Calculated properties

HfO2 (P21/c), N migration by the interstitial mechanism, monoclinic, charge -3 by HSE (remark: The forms with the most distant displaced atom had only the larger supercell's lighter search, so a lower path is likelier than usual) => ΔEm ([0 0 1] direction) 1.33 eV
CoNi2ZnN (P4/mmm) by r2SCAN with spin–orbit coupling => magnetocrystalline anisotropy coefficient 0.17 MJ/m³, magnetic anisotropy energy (MAE) 0.056 meV per magnetic atom, anisotropy field 1.1 T
GaNbO4 (Pnc2) by r²SCAN => root-mean-square displacement of gallium atoms along a at 298 K 0.060 Å, root mean square displacement (RMSD) of Ga along the crystallographic b axis at 298 K 0.070 Å, u_rms of Ga along c at 298 K 0.077 Å, root-mean-square displacement of niobium atoms along a at 298 K 0.060 Å, root mean square displacement (RMSD) of Nb along the crystallographic b axis at 298 K 0.057 Å, u_rms of Nb along c at 298 K 0.060 Å
Ag2SO3 (P21/c) by r²SCAN => electron polaron effective mass 6.4 mₑ
Rb2HgNbBr6 (R-3m) by r2SCAN+rVV10 => valence band edge splitting ΔEv between spin channels 1.02 eV, energy of the other spin channel's band edge above the conduction band minimum 0.44 eV
KCu3S2 (C2/m), geometry optimized with r2SCAN by G₀W₀@r2SCAN, plus r2SCAN's shift by spin-orbit coupling => calculated Eg 1.53 eV; vs lab value: band gap = 1.46 eV (powder, UV-vis absorption)
Ba3Al4O9 (P-1), interstitial Ba, in the growth that favours it most by r2SCAN with HSE06 band edges (remark: further charges may be stable) => midgap formation energy -0.67 eV
Sc2AuGa (P4/mmm) by r²SCAN => main component Vzz of the EFG tensor at Au 1.58 ×10²¹ V/m², Au-site field-gradient asymmetry parameter 0.00